With DFT-PBE, we obtain for V4CN3 [P3m1] a volume of 10.9 Å³ per atom. Calculations on PbZrO3 [Amm2] (+1% biaxial strain in the (010) plane) with DFT-PBEsol yield a volume of 14.7 Å³ per atom. When unstrained PbZrO3 (Amm2) is measured, the volume is 14.36 Å³/atom (diffraction). Calculations on a two-dimensional (2D) nanosheet of NbO2 (+0.5% biaxial strain in its plane) with MS2 yield a density of states within about 0.2 eV of the Fermi level of 0.764 states/eV per atom, an energy relative to the unstrained cell of 0.950 meV/atom and a mean in-plane stress, positive in tension of 1.446 N/m. Calculations on a two-dimensional (2D) nanosheet of SnSe2 (on the lattice of SnS2) with DFT-PBE yield an electron affinity of 5.01 eV.